Computed values

Q: What does r2SCAN give for Nb3Mo3AlSn (21-31) (R3)?
A: The E_surf is 2.47 J m⁻².

Q: What does r2SCAN give for KTbS2 (R-3m)?
A: The electron effective mass for density of states calculations is 1.39 m_0, the density of states effective mass of holes mdh is 1.67 m_0, the smallest vertical gap to the next band up among states near the conduction band edge is 2.62 eV, the electron effective mass in the lightest direction is 0.49 m_0, the electron effective mass in the heaviest direction is 0.73 m_0 and the splitting between the spin-up and spin-down conduction band minima is 0.00 eV.

Q: What does r2SCAN give for Sr2Al2O5 (Ima2)?
A: The net magnetic moment μ is 0.00 μ_B/atom.

Q: What does r2SCAN give for Be35MoO36 (P3m1)?
A: The net magnetic moment μ is 0.00 μ_B/atom.

Q: What does r2SCAN give for Fe5SiB2 (I4/mcm)?
A: The net magnetic moment μ is 1.41 μ_B/atom.
In the lab, it shows a saturation moment per atom of 1.169 μB (tetragonal Cr5B3-type, powder, 10 K, M(H) magnetisation).

Task: estimate the r2SCAN+rVV10 result for Sc4SeS2 (Cmcm).
Answer: average volume per atom 19.0 Å³ per atom

Task: estimate the r2SCAN+rVV10 result for a neutral Zn vacancy defect in Zn2BeO3 (Imm2) (Zn-rich).
Answer: formation energy 6.03 eV

Task: estimate the r2SCAN result for NpNiGa5 (P4/mmm).
Answer: ΔHf -0.44 eV per atom

Q: What does r2SCAN give for thallium pentaphosphide (Pmc21)?
A: The incompressibility is 24 GPa.

Q: What does RPBE give for the (111) surface of MgZrGa2 (P4/mmm)?
A: The RPBE molecular adsorption energy of NH3 is -0.61 eV.

Task: estimate the the study of a defect (r2SCAN+rVV10, against HSE06's band edges) result for a N interstitial defect in Cu2In2Te3S (C2).
Answer: defect formation energy for a midgap Fermi level, minimized over the allowed atomic chemical potentials 3.41 eV and interstitial formation energy at mid-gap (elemental reference) 2.38 eV

Task: estimate the r2SCAN+rVV10 result for KNa2CuO2 (I4mm).
Answer: D_calc 3.03 g cm⁻³, energy above the lowest-energy combination of other phases 6 meV/atom and cohesion energy 3.42 eV per atom